DFT results

Formula	Space group	System	Theory	Result	experiment
Pd$_2$NiSn	P4/mmm, #123	-	GAM	V/N 15.7 Å³ per atom	-
RbTiPO$_5$	Pna2$_1$, #33	under 5 GPa pressure	DFT-PBEsol	a-axis lattice constant 12.72 Å; b 6.389 Å; lattice parameter c 10.40 Å; density ρ 3.841 g cm⁻³; mean NN distance 1.747 Å; minimum first-shell coordination distance d$_{min}$ of P 1.528 Å	RbTiPO5 (KTP type, Pna21) at ambient pressure: density 3.64 g/cm³; RbTiPO5 (Pna21): a = 12.995, b = 6.518, c = 10.582 Å (diffraction, on the paper's own axes)
Bi$_5$SiS$_4$	I4/m, #87	-	DFT-PBEsol	E$_{form}$ -0.10 eV atom⁻¹	-
α-Ga$_4$GeO$_8$	C2/m, #12	+1.5% strain applied along the [010] axis	DFT-PBEsol	computed band-gap energy 2.18 eV	-
Hf2SnS2Se4	P3m1	at 2 GPa	rev-vdW-DF2	V/N 23.0 Å³ per atom	-
Ir$_2$SnPb$_7$	Cm, #8	+1% equibiaxial strain in (001)	DFT-r2SCAN	V/N 26.7 Å³ per atom	-
ZrCr$_6$Ge$_6$	P6/mmm, #191	-	DFT-r2SCAN	V/N 13.8 Å³ per atom	-
cubic perovskite SrTiO$_3$	-	-	LAK	median photon energy of the optical transitions 6.435 eV	-